Calculated properties

With r2SCAN, we obtain for FeB-type thorium monosilicide a calculated energy band gap of 0.00 eV.
Calculations on Li2Zn3H (P-3m1) with r2SCAN yield a calculated energy band gap of 0.00 eV.
With DD-r²SCANH with spin-orbit coupling, we obtain for Cs$_{2}$CaSnO$_{4}$ (I-4) a calculated energy band gap of 6.12 eV.
With HSE06, we obtain for Cs2RbAgTe2 (Cmcm) a calculated energy band gap of 1.82 eV.
With DD-r²SCANH with spin-orbit coupling, we obtain for Ag$_{2}$GeWO$_{6}$ (R3) a calculated energy band gap of 3.05 eV.
Calculations on K$_{2}$PdH$_{3}$ (Cmcm) with r²SCAN+rVV10 yield a calculated energy band gap of 0.00 eV.
Calculations on Nb$_{3}$SeI$_{7}$ (P3m1) with HSE06 yield a calculated energy band gap of 1.20 eV.
With HSE06, we obtain for Ga$_{12}$P$_{10}$Se$_{2}$S (Cm) a calculated energy band gap of 2.02 eV.
Calculations on RbAsF6 (R-3) with HSE06 yield a calculated energy band gap of 8.25 eV.
In experiments on SnI2 (C2/m), the band gap is 2.4 eV. With HSE06, we obtain for SnI2 (Pmmn) a calculated energy band gap of 1.76 eV.
With HSE06, we obtain for BaAgF$_{5}$ (I-4m2) a calculated energy band gap of 1.88 eV.
With HSE06, we obtain for K$_{2}$ZrAs$_{2}$O$_{6}$ (R-3m) a calculated energy band gap of 4.25 eV.
With HSE06, we obtain for RbClF (I4/mmm) a calculated energy band gap of 4.57 eV.
When HfO2 (phase not stated) is measured, the band gap is 5.8 eV (approximate value). With r2SCAN, we obtain for rutile HfO2 (P42/mnm) a calculated energy band gap of 4.53 eV.
Calculations on LuHgSeI (Cmcm) with HSE06 yield a calculated energy band gap of 1.43 eV.
With HSE06, we obtain for LiHB$_{2}$O$_{4}$ (P1) a calculated energy band gap of 7.53 eV.
With r2SCAN, we obtain for Zr3GeO8 (P-43m) a calculated energy band gap of 4.52 eV.
With HSE06+D3, we obtain for GaAlSeS2 (Imm2) a calculated energy band gap of 3.49 eV.
Calculations on Nb$_{9}$O$_{21}$(PO$_{4}$) (C2) with r²SCANh yield a calculated energy band gap of 3.57 eV.
In the lab, AuPb2 (I4/mcm) shows a band gap of 0 eV (a metal, no gap). With r2SCAN, we obtain for AuPb$_{2}$ (Fm-3m) a calculated energy band gap of 0.00 eV.
With HSE06, we obtain for SiAsCl (Pmn2$_{1}$) a calculated energy band gap of 2.34 eV.
Calculations on LiCo$_{2}$O$_{4}$ (Imma) with r²SCAN+U yield a calculated energy band gap of 1.36 eV.
With HSE06, we obtain for Na$_{6}$YBi$_{3}$ (Immm) a calculated energy band gap of 0.25 eV.
With r2SCAN, we obtain for CaPbS$_{2}$ (R-3m) a calculated energy band gap of 2.16 eV.
With r²SCAN+rVV10, we obtain for Ti5AlC3H (R3m) a calculated energy band gap of 0.00 eV.
Calculations on SiICl (P2$_{1}$/m) with HSE06+D3 yield a calculated energy band gap of 1.96 eV.
Calculations on NaLaO(OH)2 (Fmmm) with HSE06 yield a calculated energy band gap of 4.47 eV.
With r²SCAN+rVV10, we obtain for Pb$_{2}$(NO$_{3}$)F$_{3}$ (Cm) a calculated energy band gap of 3.62 eV.
With HSE06, we obtain for CsNaBe2Cl6 (P1) a calculated energy band gap of 6.93 eV.
In experiments on BaZrO3 (Pm-3m), the band gap is 5.1 eV (powder, UV-vis diffuse reflectance). With HSE06, we obtain for cubic barium zirconium oxide (Pm-3m) a calculated energy band gap of 4.71 eV.
With HSE06, we obtain for TlLuSe$_{2}$ (R-3m) a calculated energy band gap of 1.46 eV.
Calculations on BaZnF4 (Cmc21) with r2SCAN yield a calculated energy band gap of 5.44 eV.